Calculated properties

formula & space group & theory & bulk modulus K [GPa] & measured \\
\hline
AgCaZn2 & R-3m & PET-OMat-S (machine-learned potential) & 38 & - \\
Ag4Mg3Ti & P4/mmm & DFT (PBEsol) & 83 & - \\
CuInTe2 & Pmn21 & DFT (PBEsol) & 49 & CuInTe2 (I-42d): bulk modulus 45.4 GPa \\
HfSnTe6Zr & P312 & HSE06+D3(BJ) & 39 & - \\
S2Sc2Se & Immm & DFT (PBEsol) & 58 & - \\
AgZnSbO4 & I-4 & MACE-MPA-0 (machine-learned potential) & 48 & - \\
Ge2PdRu & P4/mmm & DFT (PBEsol) & 183 & - \\
ordered CdSn0.5Si0.5N2 & I-4 & PET-OMAD-S (machine-learned potential) & 148 & - \\
ordered HgS0.5Se0.25Te0.25 & Amm2 & Stillinger-Weber (force field) & 56 & - \\
Hf3InMn2 & Cmmm & optPBE-vdW & 138 & - \\
ZrSiO4 (zirconium silicate) & I-4m2 & DFT (PBEsol) & 107 & ZrSiO4 (zircon, I41/amd): bulk modulus 227.9 GPa (single crystal, 298 K, adiabatic, nonmetamict) \\
MoN3NbZr & P-3m1 & DFT (PBEsol) & 317 & - \\
MoN3V2 & R32 & PET-MAD-S 1.6 (machine-learned potential) & 292 & - \\
CSiTa2 & P63/mmc & MACE-MPA-0 (machine-learned potential) & 239 & - \\
Ag2PbSnCl6 & R3 & DFT (PBEsol) & 29 & - \\
AgCuAl & P-6m2 & SevenNet-0 (machine-learned potential) & 111 & - \\
NiY2Zn & P4/mmm & DFT (PBEsol) & 79 & - \\
ordered Cs0.5K0.5HS & Pm & PET-OMat-S (machine-learned potential) & 11 & - \\
CuF6Nb & Fm-3m & DFT (LDA) & 68 & - \\
CuPd2Pt & P4/mmm & hybrid DFT (HSE06) & 183 & - \\
Ca4GeTe5 & I4/mmm & DFT (PBEsol) & 43 & - \\
ordered TiPdIn0.5Ga0.5 & P-6m2 & DFT (PBEsol) & 147 & - \\
CuV3 & Cmmm & DFT (LDA) & 203 & - \\
InSb (indium antimonide) & - & DFT (PBEsol) & 43 & bulk modulus 46 GPa (zincblende) \\